Calculated properties

Calculations on monoclinic RuAsS (No. 4) (on the lattice of RuAsSe) with HSE06 hybrid DFT yield a calculated smallest direct gap of 1.924 eV.
With DFT (PBEsol), we obtain for triclinic Cu2PbSr3O6 (No. 1) (C2 order) (remark: doubtful) a largest spin moment on one atom of 0.000 μB.
Calculations on C5FeSe5 (C2/c) with r2SCAN+rVV10 yield a calculated smallest direct gap of 1.867 eV.
Calculations on tetragonal AlInS2 (No. 122) with rev-vdW-DF2 yield a hole mass (harmonic mean over directions) of 0.512 m_e and an energy relative to the I4/mcm structure of 89.20 meV/atom.
Calculations on tetragonal AlLaBaO4 (No. 107) with HSE06 hybrid DFT yield a calculated smallest direct gap of 4.378 eV.
With r2SCAN meta-GGA, we obtain for GaAl7P2As6 (Pm) (remark: doubtful) an electron effective mass of 0.33 m_e.
With r2SCAN meta-GGA, we obtain for tetragonal AlNi5Mn (No. 123) (remark: not the ground state; doubtful) a volume of 12 Å³/atom.
Calculations on trigonal Zn2BaAs2 (No. 164) (-1% biaxial strain in the (0001) plane) with DFT (PBEsol) yield a volume of 23 Å³/atom. As measured, unstrained Zn2BaAs2 (Pnma) has a volume of 23.19 Å³/atom (diffraction).
Calculations on triclinic InAlFe3Si3 (No. 2) (-1% biaxial strain in the (001) plane) with evGW0@r2SCAN (remark: doubtful) yield a calculated smallest direct gap of 0.871 eV.
Calculations on Sc2MnMoO6 (R3) with optB88-vdW+U yield a magnetic moment of 0.7 μB/atom.
Calculations on tetragonal Cr4W4Ta (No. 139) (-2% biaxial strain in the (001) plane) with r2SCAN+SOC yield a calculated band gap of 0.0 eV.
With DFT (PBEsol), we obtain for monoclinic FeNbTi3 (No. 12) (at 4 GPa) a density of states within about 0.2 eV of the Fermi level of 1.001 states/eV per atom.
Calculations on InGaAlSb3 (P1) (Cm order) with HSE06 hybrid DFT (remark: doubtful: it includes the strain energy of another functional's geometry) yield an energy relative to the I4mm order of -1.360 meV/atom.
With PBEsol+D3(BJ), we obtain for AuS (Fm-3m) a formation energy of 0.0 eV/atom.
Calculations on Ta2HfSiC4 (P3m1) with TM yield a calculated band gap of 0.0 eV.
Calculations on δ′-NbN (P63/mmc) with HISS+SOC yield a calculated band gap of 0.0 eV. Measurements on NbN (δ, cubic, Fm-3m) find a band gap of 0 eV (a metal, no gap).